Simulation summary

rutile-type SiO<sub>2</sub>(001) slab, 5.3 Å film by DFT (PBE) => electron affinity 3.48 eV [experiment: SiO2 (phase not stated): electron affinity = 0.9 eV]
Bi4S3Te3 (space group Cm) by PBE+D3 => calculated largest gap near E<sub>F</sub> 0.307 eV, calculated energy gap between occupied and unoccupied states 0.307 eV [experiment: Bi2Te1.5S1.5 (alloy, R-3m): band gap = 0.2 eV (ARPES at 10-80 K)]
Cd<sub>5</sub>HgSe<sub>3</sub>Te<sub>3</sub>(010) slab (space group Cm), 6.7 Å film by DFT (r2SCAN) => calculated band-gap energy 1.61 eV
TiMoN<sub>2</sub> (space group P6<sub>3</sub>/mmc), Fe<sub>Ti</sub> center, 1 in 8 by DFT (PBEsol) => average DOS within approximately ±0.4 eV of the Fermi level 0.438 states/eV per atom, spin polarization around the Fermi energy 6.56 %, total spin magnetic moment of the cell 0.991 Bohr magnetons, largest on-site spin moment 1.481 Bohr magnetons